Simulation summary

As measured, GaSb (F-43m) has a work function of 4 eV (single crystal, (100) face, p-type). At the DFT (LDA) level, tetragonal GaSb (100) [No. 119] (16.3 Å slab) shows a vacuum work function of 4.38 eV.
When Ta2O5 (Pmmm) is measured, the volume is 12.73 Å³/atom (diffraction). At the DFT-PBE level, monoclinic Ta2O5 [No. 12] shows a mean atomic volume of 18.5 Å³ per atom.
At the DFT-PBEsol level, P on the O site (PO) (5-fold site) in rhombohedral ordered Ba0.5Sr0.5TiO3 [No. 160] (1 out of 18) shows a substitution energy E_sub of 7.09 eV.
At the DFT-r2SCAN level, tetragonal ordered ZnS0.25Se0.25Te0.5 [No. 111] shows a unit-cell parameter a of 5.834 Å and a unit-cell parameter c of 5.800 Å.
According to DFT-PBE, hexagonal YAuGe (11-20) [No. 186] (8.9 Å slab) has a specific surface energy of 1.23 J/m^2.
According to DFT-PBE, the (100) surface of CuMnAs [P4/nmm] (7.1 Å film) (remark: not the ground state) has a vacuum work function of 4.30 eV.
According to DFT-PBE, the (0001) surface of ilmenite-type LiTaO3 [R-3] (9.7 Å film) has a specific surface energy of 0.21 J/m^2.
According to DFT (LDA), a 2D sheet of rhombohedral BiSbTe3 [No. 166] (N = 3 layers) has an IP of 5.03 eV.
According to DFT-PBEsol, beta-Hg (101) [No. 139] (12.5 Å slab) has a specific surface energy of 0.27 J/m^2.
At the DFT (LDA) level, a 2D sheet of monoclinic TiSnS2Se2 [No. 8] (1 layer thick) shows a total DOS at the Fermi energy of 0.192 states/eV per atom.
At the rigid-ion Morse (force field) level, tetragonal ordered Ba3Si0.5Ge0.5O5 [No. 121] shows a mean atomic volume of 17.3 Å³ per atom.
According to PET-OMat-S (machine-learned potential), the (010) surface of Nb2WCN2 [Amm2] (8.9 Å film) has a specific surface energy of 2.77 J/m^2.
At the DFT-PBE level, D022 VNi3 (100) (5.3 Å slab) shows a specific surface energy of 2.69 J/m^2.
At the DFT-PBE level, Cu2InAlO4 [R-3m] shows a unit-cell parameter a of 3.105 Å and a unit-cell parameter c of 34.94 Å.
According to DFT-PBEsol, As on the Ge site (AsGe) (site 5 of 5) in monoclinic ordered Si0.5Ge0.5 [No. 8] (1 out of 15) has a unit-cell parameter a of 6.825 Å, a lattice constant b of 3.934 Å, a unit-cell parameter c of 16.12 Å, an average distance from the impurity site to the 4 nearest atoms of 2.437 Å and a relative change in volume per atom of 0.000 %.
According to SevenNet-0+D3(BJ) (machine-learned potential), rhombohedral Zn2PI [No. 160] has a formation enthalpy of -0.37 eV/atom.
According to DFT-PBEsol, the (100) surface of WMo2 [Fmmm] (4.7 Å film) has a D(E) averaged from about 0.2 eV below to about 0.2 eV above E_F of 1.581 states/eV per atom.
At the DFT-PBE level, the (111) surface of L12 Ag3Au [Pm-3m] (4.8 Å film) shows a specific surface energy of 0.74 J/m^2.
According to PET-OMAD-S+D3(BJ) (machine-learned potential), monoclinic ordered Sc0.25In0.5Al0.25N (010) [No. 8] (3.4 Å slab) has a specific surface energy of 1.67 J/m^2.
According to PET-OMat-S (machine-learned potential), the (11-20) surface of NiAl [R-3m] (6.8 Å film) has a specific surface energy of 1.63 J/m^2.
According to DFT-PBE, hexagonal ordered Ta0.5Nb0.5C [No. 187] has a unit-cell parameter a of 3.110 Å, a unit-cell parameter c of 5.354 Å, a density of 11.03 g cm⁻³, a mean distance to the closest neighbouring atom of 2.238 Å and a shortest interatomic distance of 2.237 Å.
At the DFT-PBEsol level, a neutral Te antisite on the Pb site (TePb) in rhombohedral ordered PbS0.5Te0.5 [No. 166] (28 atoms/cell) shows a mean radial displacement of the defect's first coordination shell (positive outward) of -0.027 Å and a maximum displacement of a host atom from its unrelaxed position of 0.455 Å.
Experiment gives Cs2O (R-3m) a formation enthalpy of -82.7 kcal/mol, or -1.2 eV/atom (298 K). According to DFT-r2SCAN, anti-CdCl2-type Cs2O has a formation enthalpy of -1.14 eV/atom.
According to PBE+rVV10L, a (100) slab of TaTiSi2 (~10 Å thick, indexed on the ordered crystal's axes, outermost Ti replaced by Zr) has a D(E) averaged from about 0.2 eV below to about 0.2 eV above E_F of 0.570 states/eV per atom.